Crystal; Space group; System; Functional; Remark; Result; measured
zinc-blende niobium mononitride; -; -; RPBE; -; volume 14 Å³/atom; NbN (Fm-3m): volume 10.57 Å³/atom (diffraction)
Mg2CdPAs; No. 156; -; PBE; -; volume 21 Å³/atom; -
HfMoSi; P3m1; -; PET-OMAD-S (machine-learned potential); -; volume 17 Å³/atom; -
ordered Ge0.5Sn0.5S; No. 99; -; rev-vdW-DF2; doubtful: the gap is so narrow that the bands may be inverted; hole mass (harmonic mean over directions) 0.406 m_e; -
AgCu2Al; No. 44; -2.4% strain along [001], no Poisson relaxation; PBEsol; doubtful; energy relative to the unstrained cell 4.878 meV/atom; -
ZrTa4C5; R-3m; -3% biaxial strain in the (0001) plane; PBE; -; volume 11 Å³/atom; -
AlB2-type magnesium diboride; -; -; LAK; -; calculated band gap 0.0 eV; band gap 0 eV (a metal, no gap)
Li2PtOsO6; R-3; -1% biaxial strain in the (0001) plane; PBE; -; "lattice constant a 5.085 Å; lattice constant c 13.48 Å; density 8.170 g/cm³; mean distance to the nearest neighbour 1.913 Å; shortest distance from Os to its first shell of neighbours 1.924 Å; longest distance from Os to its first shell of neighbours 1.924 Å"; -
thallium gallium sulfide; No. 156; -; PBE+D3(BJ); -; lowest optical phonon at the zone centre (negative if imaginary) 20.61 cm⁻¹; -
ordered AlP0.25As0.75; No. 25; biaxially strained by +2% in the (001) plane; PBEsol; doubtful; static permittivity 12; -
Hf3SSe5; No. 156; at 2 GPa; PBE+D3(BJ); -; volume 23 Å³/atom; -
pyrochlore lutetium titanate; No. 227; biaxially strained by -3% in the (001) plane; PBE; -; volume 11 Å³/atom; -
PtAu; No. 123; biaxially strained by -1% in the (110) plane; PBEsol; -; "lattice constant a 2.821 Å; lattice constant c 3.992 Å; density 20.50 g/cm³; mean distance to the nearest neighbour 2.803 Å; shortest distance from Au to its first shell of neighbours 2.803 Å; longest distance from Au to its first shell of neighbours 2.840 Å"; -
In3AlGa2P3As3; P31m; -1% biaxial strain in the (0001) plane; r2SCAN+D3(BJ); -; calculated band gap 0.4 eV; -
gold dioxide; No. 63; -; LDA; -; density of states within about 0.2 eV of the Fermi level 0.761 states/eV per atom; -
WTaS4; P2/m; -; PBE+D3(BJ); -; energy of formation -0.9 eV/atom; -